At the r²SCAN level, AsClF2La2 (No. 99) shows an isotropic shear modulus μ (Hill approximation) of 34.76 GPa, a Hill Young's modulus EH of 90.60 GPa, an elastic stiffness constant C11 of 132.5 GPa, an elastic stiffness constant C12 of 43.20 GPa and an elastic stiffness constant C13 of 57.58 GPa.

According to r²SCAN, Al2LaLuO6 (No. 164) ((11-20) plane strained biaxially by +0.75%) has a strain perpendicular to the (11-20) plane of -0.961 %.

According to PBE, GeHfO8Zr2 (No. 1) has a unit cell dimension a of 5.073 Å, a lattice constant b of 5.112 Å, a unit cell dimension c of 5.398 Å, a ρ_calc of 6.731 g/cm3, a nearest-neighbor distance averaged over all atoms of 1.963 Å and a shortest Ge–neighbor distance in the first coordination shell of 1.829 Å.

At the SevenNet-0 (machine-learned potential) level, InGa3Al2N6 (P3m1) shows an average volume per atom of 12.0 Å^3/atom.

According to r²SCAN+D3(BJ), CsCl-type LiAg (Pm-3m) has an incompressibility of 52 GPa.

At the SevenNet-0 (machine-learned potential) level, Co4HfNi4Zr (No. 65) (remark: without LO-TO splitting) shows an ω_max(Γ) of 365 1/cm.

At the revTPSS level, BLiO2 (No. 14) shows a me* of 0.60 m₀.

At the PBEsol level, GaN3Sc2 (No. 156) shows a computed bandgap of 2.28 eV.

According to PBE, N8Nb5Ta3 (No. 44) has an average volume per atom of 10.7 Å^3/atom.

According to PBEsol, rutile-type CaBr2 (P42/mnm) (-2% uniaxial strain along [110]) has an average Poisson strain of 0.432 %.

According to PBEsol, NaOH (R3m) (+0.75% shear strain between [0001] and [11-20]) has a nearest-neighbor distance averaged over all atoms of 1.389 Å, a shortest Na–neighbor distance in the first coordination shell of 2.220 Å and a maximum distance from Na to its first-shell neighbors of 2.373 Å.

At the SevenNet-l3i5 (machine-learned potential) level, O6Sr2TiZr (No. 87) shows an average volume per atom of 13.3 Å^3/atom.

According to LDA, GeSiSn2 (No. 25) (remark: doubtful: it includes the strain energy of another functional's geometry) has an E_form of 0.11 eV per atom.

At the PBE+D3 level, hexagonal Li3P (No. 194) ((0001) plane strained biaxially by +2%) (remark: without LO-TO splitting) shows an ω_max(Γ) of 505 1/cm.

As measured, unstrained AuHf2 (I4/mmm) has a volume of 20.19 Å³/atom (diffraction). According to revTPSS, AuHf2 (No. 139) (uniaxially strained by -1.5% along [100]) has an average volume per atom of 19.7 Å^3/atom.

According to HSE06@PBE, a two-dimensional crystal of SeSn has a computed lowest direct bandgap of 1.381 eV.

At the Stillinger-Weber (force field) level, Cd4SSe2Te (No. 156) shows an isotropic shear modulus μ (Hill approximation) of 28.34 GPa, a Hill Young's modulus EH of 71.70 GPa, an elastic stiffness constant C11 of 87.86 GPa, an elastic stiffness constant C12 of 32.27 GPa, an elastic stiffness constant C13 of 30.02 GPa and an elastic stiffness constant C33 of 97.89 GPa.

At the PBEsol level, Al3PAs2 (Imm2) (on the lattice of Ga3PAs2) shows an incompressibility of 82 GPa.

At the PBEsol level, HfO6Sr2Zr (No. 123) (P = 4 GPa) (remark: doubtful) shows a hole effective mass (harmonic mean over directions) of 1.201 m₀.

Experiment gives O2Ti (P42/mnm) a formation enthalpy of -218 kcal/mol (rutile, 298 K). According to revPBE, rutile O2Ti (remark: doubtful: it includes the strain energy of another functional's geometry) has an E_form of -2.84 eV per atom.

At the SevenNet-0 (machine-learned potential) level, Hf3ZrC2N2 (I4/mmm) shows an average volume per atom of 12.3 Å^3/atom.

According to PBE, GaN3ScY (No. 156) has a hole effective mass (harmonic mean over directions) of 0.648 m₀.

According to GFN1-xTB (tight binding), AlB3N2P2 (Amm2) (remark: doubtful: it relaxed to a cell whose proportions differ from the given one's by over 8%) has a hole effective mass (harmonic mean over directions) of 0.263 m₀.

At the vdW-DF-C09 level, HfO3SZr (No. 25) shows an average volume per atom of 14.6 Å^3/atom.

At the PBE level, O6PbSn2Zr (No. 225) (remark: doubtful: it includes the strain energy of another functional's geometry) shows an E_form of -1.47 eV per atom.

According to PBE, Al2MnCo (P4/mmm) has a net magnetization of 0.54 μB/atom.

At the MACE-MPA-0 (machine-learned potential) level, La2O6RuSc (No. 225) shows an E_form of -2.84 eV per atom.

At the PBEsol level, NaCl-type BrNa ((001) plane strained biaxially by +1.5%) shows an energy difference ΔE with respect to the unstrained lattice of 1.751 meV/atom and an average in-plane stress (tensile positive) of 0.691 GPa.

At the r²SCAN level, As2BaPd2 (No. 123) shows a density of states within about 0.2 eV of the Fermi energy of 0.322 states/eV per atom.

In experiments on ClTl (Pm-3m), the smallest direct gap is 3.42 eV. At the PBE level, TlI-type ClTl shows a computed lowest direct bandgap of 2.599 eV.

At the PBE+D3(BJ) level, CdHgSeTe (No. 156) (uniaxially strained by -1% along [0001]) (remark: without LO-TO splitting) shows an ω_max(Γ) of 174 1/cm.

At the SCAN level, N2TaZr (No. 187) shows a density of states within about 0.2 eV of the Fermi energy of 0.348 states/eV per atom and a Fermi-surface average of vF of 4.669 10⁵ m/s.